According to DFT-PBEsol, MnTi₂SnO₆ (space group #146) ((0001)-plane biaxial strain: +2%, cell clamped out of plane) has a mean nearest-neighbour (NN) spacing of 1.969 Å, a minimum first-shell coordination distance d_min of Ti of 1.864 Å and a maximum first-shell bond length around titanium of 2.135 Å.
At the SevenNet-0 (machine-learned potential) level, CrNbO4 (space group Cmcm) shows an isotropic shear modulus μ (Hill approximation) of 32.21 GPa, a Young's modulus E in the Hill approximation of 85.85 GPa, a Hill-averaged Poisson ratio of 0.333, a vL (polycrystal) of 5.444 km/s, a shear sound speed (polycrystalline) of 2.727 km/s and a ΘD (elastic) of 383.9 K. Experiment gives CrNbO4 (alloy, P42/mnm) a shear modulus of 100 GPa and a Young's modulus of 253 GPa.
According to rev-vdW-DF2, ordered Sn₀.₂Ge₀.₈S₀.₂Te₀.₈ (space group #160) has a unit-cell edge length a of 4.192 Å, a c lattice constant of 53.38 Å, a crystallographic density Dx of 5.837 g cm⁻³, a mean nearest-neighbour (NN) spacing of 2.830 Å, a minimum first-shell coordination distance d_min of S of 2.752 Å and a maximum first-shell bond length around sulfur of 3.045 Å.
At the revPBE level, Ga3AlP2As2 (space group Amm2) shows a formation energy per atom of -0.42 eV atom⁻¹.
At the DFT (LDA) level, InBNSb (space group Cm) shows an electronic density of states near the Fermi level (within about 0.2 eV) of 0.319 states/eV per atom and a mean carrier speed at the Fermi energy of 6.985 10⁵ m/s.
At the SCAN level, LiNbO3-type MgSiO₃ shows a calculated direct band gap of 5.893 eV. In the lab, MgSiO3 (enstatite, Pbca) shows a band gap of 8.8 eV (300 K, normal-incidence specular reflectance).
According to DFT-r2SCAN, LiAlSe₂ (space group #33) has a crystallographic density Dx of 3.431 g cm⁻³, a mean nearest-neighbour (NN) spacing of 2.425 Å, a unit-cell edge length a of 6.847 Å, a b of 8.282 Å, a c lattice constant of 6.550 Å and an average distance from the Al site to its 4 nearest neighbors of 2.393 Å. Measurements on LiAlSe2 (Pna21) find a = 6.808 Å (powder X-ray diffraction, on the paper's own axes).
At the r2SCAN+D3(BJ) level, Ga6Al2TeSe7 (space group P3m1) shows an average volume per atom of 25.3 Å³ per atom.
At the PBE+D3(BJ) level, ordered Zr₀.₅Ti₀.₅S₂ (space group #164) shows a lowest q = 0 optical phonon frequency ν_opt (minus sign if imaginary) of 38.44 cm⁻¹.
According to DFT-PBE, RuCoIrSi₆ (space group #107) has a calculated bandgap energy of 0.00 eV.
According to MACE-MPA-0 (machine-learned potential), TaVO5 (space group P2/m) (at 5 GPa) has an average volume per atom of 12.5 Å³ per atom. Measurements on TaVO5 (Pnma) at ambient pressure find a volume of 16.19 Å³/atom (diffraction).
At the GFN1-xTB (tight binding) level, rutile TiO2 (space group P42/mnm) (-3% biaxial strain in the (001) plane, other dimensions held) (remark: without LO-TO splitting) shows an ω_max(Γ) of 751 cm⁻¹. Measurements on unstrained TiO2 (rutile, P42/mnm) find a highest zone-centre phonon of 24.78 THz (B2g mode, Raman scattering).